Crystal; Symmetry; System; Theory; Remark; Result; experimental value
intermetallic Fe3Co4PtPd4; #25; -2.25% equibiaxial strain in (010); DFT (r2SCAN); -; "density of states within about 0.4 eV of the Fermi energy 0.581 states/eV per atom; spin polarisation in the vicinity of the Fermi level -52.08 %; highest spin magnetic moment among all atomic sites 3.262 μ_B"; -
Ni3Sb2PBr; #5; -; DFT-PBEsol; -; volume per atom 17.2 Å³/atom; -
Mn3PtTe4; C2/m; spins ferromagnetic; DFT-PBE; -; calculated band gap 0.00 eV; -
ordered Mg0.5Zn0.5O; #164; uniaxial strain ε = +1.2% along [11-20]; DFT (r2SCAN); -; CBM effective mass 0.34 m0; -
ordered InTe0.5S0.5; #46; uniaxial strain ε = +2% along [100]; DFT (r2SCAN); -; "ΔE vs. the undeformed cell 2.171 meV per atom; uniaxial stress σ (positive in tension) 1.194 GPa"; -
WSTe; #160; -; PBE0@PBE; -; calculated smallest valence-to-conduction band gap at the same k-point 2.789 eV; -
lanthanum rhodium germanide (LaRhGe3); #107; -; DFT (LDA); -; volume per atom 19.0 Å³/atom; -
intermetallic Co2CuAg; #156; -; PET-OMat-S (machine-learned potential); without LO-TO splitting; ω_max(Γ) 285 1/cm; -
B3 aluminum arsenide; -; uniaxial strain ε = -1.2% along [001]; DFT-PBE; without LO-TO splitting; ω_max(Γ) 348 1/cm; unstrained AlAs (zinc blende, F-43m): highest zone-centre phonon 363 cm⁻¹ (Raman)
monoclinic lithium sulphate; -; uniaxial strain ε = -2.25% along [010]; DFT-PBEsol; -; CBM effective mass 0.64 m0; -
strontium zirconium oxide (SrZr3O6); #123; -; MACE-MPA-0 (machine-learned potential); -; volume per atom 14.5 Å³/atom; -
ordered In0.25Ga0.75As; #9; -; GFN1-xTB (tight binding); -; volume per atom 24.3 Å³/atom; -
ordered In0.75Ga0.25Se; #156; -1% equibiaxial strain in (0001); PBE+D3(BJ); -; lattice strain Δd/d0 of the (0001) planes 0.600 %; -
Pd3Nb2Se8; Pbam; at 6 GPa; DFT-PBEsol; -; volume per atom 19.5 Å³/atom; -
cobalt iridium nickel arsenide (Co2IrNiAs2); #189; +1% equibiaxial strain in (0001); DFT-PBE; -; lattice strain Δd/d0 of the (0001) planes -1.935 %; -
bismuth iron aluminum oxide (Bi2FeAlO6); #148; +2% equibiaxial strain in (0001); DFT-PBE; -; "highest spin magnetic moment among all atomic sites 3.976 μ_B; ΔE vs. the undeformed cell 8.683 meV per atom; average in-plane normal stress (+ tensile, − compressive) 5.928 GPa"; -
H4ScNF4; #140; at a pressure of 4 GPa; hybrid DFT (HSE06); -; calculated band gap 8.36 eV; -
KInP2S7; C2; -; DFT (r2SCAN); doubtful; mh* (harmonic average over directions) 1.243 m0; -
lanthanum yttrium oxide (La3YO6); #6; -0.5% equibiaxial strain in (001); DFT-PBEsol; -; CBM effective mass 1.20 m0; -
Ag; Fm-3m; -; EAM (force field); -; volume per atom 17.1 Å³/atom; volume 16.87 Å³/atom (diffraction)
GeSi2; #156; -2.4% equibiaxial strain in (11-20); DFT (LDA); without LO-TO splitting; ω_max(Γ) 514 1/cm; -
RuNiCu; P3m1; on the lattice of CoNiCu; DFT-PBE; -; "average nearest-neighbor distance 2.478 angstrom; average of the 12 shortest interatomic distances from the Ru site 2.532 angstrom"; -
Si3Ge2Sn; #156; -0.5% equibiaxial strain in (0001); DFT (r2SCAN); -; "ΔE vs. the undeformed cell 0.719 meV per atom; average in-plane normal stress (+ tensile, − compressive) -0.906 GPa"; -
SrCaTiSnO6; #25; -; hybrid DFT (HSE06); -; calculated band gap 4.95 eV; -